Calculated properties

2H-SiC, (10-10) in-plane biaxial strain of -2.25% | GFN1-xTB (tight binding) | average volume per atom: 10.9 Å³/atom [expt.: unstrained SiC (P63mc): volume 10.34 Å³/atom (diffraction)]
hexagonal HfB2 | PET-OMAD-S (machine-learned potential) | average volume per atom: 9.8 Å³/atom [expt.: volume 9.90 Å³/atom (diffraction)]
zircon-type LuVO4 (space group I41/amd) | PET-OMAD-S (machine-learned potential) | average volume per atom: 12.9 Å³/atom [expt.: volume 12.80 Å³/atom (298 K, diffraction)]
layered alpha-LiAlO2 | r2SCAN | average volume per atom: 8.0 Å³/atom [expt.: LiAlO2 (P41212): volume 10.52 Å³/atom (diffraction)]